Simulation summary

Calculations on germanium at the aluminum position (site 1 of 2) in orthorhombic Nb$_3$TaAl$_4$O$_{16}$ (space group Immm) (1 in 4) with r2SCAN meta-GGA yield a total spin moment m$_s$ of the cell of 1 Bohr magnetons and a maximum spin magnetic moment on a single atom of 0.395 Bohr magnetons.
Experimentally, ZnGeN2 (Pna21) has a highest zone-centre phonon of 785.9 cm⁻¹ (single crystal, polarized micro-Raman). With DFT (PBE), we obtain for ZnGeN2 (space group R3m) (remark: without LO-TO splitting) a highest-frequency Γ mode without LO–TO splitting of 759 cm-1.
With DFT (PBE), we obtain for a (010) slab of B33 NiZr (space group Cmcm) (5.0 Å film) an average nearest-neighbor distance ⟨d$_{NN}$⟩ of 2.606 Å, a separation of the film's two opposite outermost atomic planes of 2.629 Å and a shortest interatomic distance of 2.555 Å.
With MACE-MPA-0 (machine-learned potential), we obtain for trigonal GaBP$_2$ (space group P3m1) an elastic modulus C$_{44}$ of 45.62 GPa, a Poisson's ratio ν$_H$ in the Hill approximation of 0.288, a H$_V$ (empirical estimate) of 6.974 GPa, a longitudinal sound speed in the polycrystalline material of 6.420 km/s, a polycrystalline shear wave velocity of 3.504 km/s and a θ$_D$ from elastic constants of 464.4 K.
With PBE+D4, we obtain for a (11-20) slab of trigonal GaInAsSb (space group P3m1) (4.4 Å film) a conduction band minimum below the vacuum level of 3.6 eV.
Calculations on SrPbLa4O8 (space group Amm2) with DFT (PBE) yield a cell volume per atom of 18 A^3/atom.
With r²SCAN+rVV10+SOC, we obtain for a sheet of monoclinic PtSnS$_4$ (space group P2/m) (3 layers) a calculated lowest direct band-gap energy E$_{dir}$ of 1.517 eV.
With DFT-LDA, we obtain for a (110) slab of NaTl-type AlLi (4.5 Å film) (remark: doubtful: it includes the strain energy of another functional's geometry) a surface energy per unit area of 0.8 J/m2.